First-principles data

DFT-LDA predicts that an atomically thin sheet of tin(IV) sulfide has a VBM depth below vacuum of 6.87 eV.
DFT (PBEsol) gives smithsonite (zinc(II) carbonate) (under biaxial strain of +0.75% in the (0001) plane) a CBM effective mass of 0.67 m_e.
Stillinger-Weber (force field) gives CdHgZn2S4 (space group P1) (Cm-ordered, unlike-pair fraction 54%) an atomic volume of 22.3 A^3/atom.
MACE-MPA-0 (machine-learned potential) gives KAsSiO (space group R3m) (remark: doubtful: it relaxed to a cell whose proportions differ from the given one's by over 8%) an atomic volume of 35.0 A^3/atom.
r2SCAN meta-GGA predicts that CrNbCN (space group R3m) has an electronic density of states near the Fermi level (within about 0.2 eV) of 0.176 states/eV per atom, an average v_F of 5.532 10⁵ m/s, an electron spin polarization in an energy window around E_F of -95.53 % and a largest local magnetic moment (spin contribution) of 2.438 μ_B.
DFT (PBE) gives Al7P2As5 (space group R3m) (under biaxial strain of -1% in the (0001) plane) a directionally averaged hole effective mass (harmonic mean) of 0.281 m_e.
r2SCAN meta-GGA predicts that ordered In0.75Ga0.25As (space group R3m) has a wavenumber of the lowest-lying optical phonon at the Brillouin zone centre (negative if imaginary) of 37.72 cm⁻¹.
DFT-LDA gives an atomically thin sheet of ordered InSe0.5S0.5 (isotropic in-plane strain of -1.2%) (remark: doubtful) a VBM depth below vacuum of 6.42 eV.
Vashishta (force field) gives α-cristobalite silicon dioxide (uniaxial strain ε = +1% along [110]) an atomic volume of 13.6 A^3/atom. In experiments on unstrained SiO2 (P41212), the volume is 14.27 Å³/atom (296 K, diffraction).
MACE-MPA-0 (machine-learned potential) predicts that silver(I) telluride (space group I4/mmm) has an E_f of -0.05 eV per atom. Measurements on Ag2Te (P21/c) find a formation enthalpy of -36 kJ/mol (298.15 K).
DFT (PBE) predicts that an atomically thin sheet of Nb3WS4Se4 (uniaxial ΔL/L_0 = +2% along the in-plane direction orthogonal to a shortest lattice vector) (remark: doubtful) has a work function of 5.50 eV.
DFT (PBEsol) predicts that AgCo2Sn (space group F-43m) has an electronic density of states near the Fermi level (within about 0.2 eV) of 1.333 states/eV per atom, an average v_F of 2.202 10⁵ m/s, an electron spin polarization in an energy window around E_F of -72.95 % and a largest local magnetic moment (spin contribution) of 1.644 μ_B.
DFT (PBEsol) predicts that BaInO2I (space group Cmcm) has a Hill shear modulus of 16.73 GPa, a Hill-averaged Young's modulus of 43.13 GPa, a Poisson's ratio (Hill) of 0.289, a longitudinal sound velocity v_l (polycrystalline) of 3.223 km/s and an isotropic aggregate V_S of 1.756 km/s.
DFT (PBEsol) gives NaTa2O5 (space group Pmmn) (at the lattice parameters of NaV2O5) (remark: doubtful: a missing or small moment may come from starting with too little spin, or none) a calculated band-gap energy of 0.00 eV.
PET-MAD-S 1.6 (machine-learned potential) gives CsLiTeO4 (space group I-4) (remark: without LO-TO splitting) a highest-frequency Γ mode without LO–TO splitting of 821 cm⁻¹.
DFT (PBE) predicts that cubic lead titanium oxide (pressure: 4 GPa) has an atomic volume of 12.2 A^3/atom. Experiment gives PbTiO3 (P4mm) at ambient pressure a volume of 12.68 Å³/atom (298 K, diffraction).